DFT results

Ru2BaSiP (I4mm) by r2SCAN+SOC => DOS near EF (about ±0.2 eV) 0.407 states/eV per atom
PbCsBr3 (P4/mbm), +1.2% biaxial strain parallel to (001) by BEEF-vdW => hole effective mass (harmonic mean over directions) 0.245 mₑ; vs expt.: unstrained PbCsBr3 (Pnma): hole mass 0.26 m_e (angle-resolved photoelectron spectroscopy)
V3SrO8 (P21/m) by DFT-PBEsol => maximum local spin moment 0.517 μB
Ba4SnGeBi4 (Cm), -1.2% biaxial strain parallel to (010) by DFT-PBEsol => calculated electronic band gap 0.00 eV
CeNF (R-3m), +1.8% [1-100]/[0001] shear strain by DFT-r2SCAN (remark: doubtful) => effective mass of electrons 6.34 mₑ
TiMnFe2 (P4/mmm) by DFT-PBEsol => E_f -0.19 eV per atom
SnSi5N8 (Pm), +4.5% [010]/[001] shear strain by DFT-r2SCAN => hole effective mass (harmonic mean over directions) 1.216 mₑ, median photon energy of the optical transitions 9.890 eV, strain-induced change in total energy 6.530 meV per atom, τ 4.097 GPa
Sr2FeNbO6 (Fm-3m) by DFT-r2SCAN => volume 12.6 Å3/atom
GaMn4C2As (P-6m2) by DFT-r2SCAN => length of lattice vector a 2.985 angstrom, lattice constant c 11.87 angstrom, density 7.041 g/cc, average nearest-neighbor distance ⟨dNN⟩ 2.151 angstrom, distance from carbon to the closest atom in its first coordination shell 1.995 angstrom, maximum first-shell C–neighbour separation r_max 2.023 angstrom
PdNiRh4Zr2 (Cmmm) by DFT-r2SCAN => volume 15.0 Å3/atom
Mg2SbP3 (Cmc21) by DFT-PBEsol => compression modulus 56 GPa
RuBe4Ge (F-43m) by optPBE-vdW (remark: without LO-TO splitting) => highest Γ-point phonon frequency 744 cm⁻¹
AlRe2V3 (P4/mmm) by SOGGA => DOS near EF (about ±0.2 eV) 0.862 states/eV per atom, degree of spin polarisation around EF 25.09 %, maximum local spin moment 0.565 μB
Ta5Pd2 (I4/mmm), +3.6% uniaxial strain along [100], other dimensions held by EAM (force field) => strain-induced change in total energy 15.89 meV per atom, uniaxial stress (tension positive) 8.007 GPa
B8 BaO by DFT (LDA) (remark: doubtful) => hole effective mass (harmonic mean over directions) 0.729 mₑ
Pt3Zn3Rh2 (C222) by DFT-HSE06 => calculated electronic band gap 0.00 eV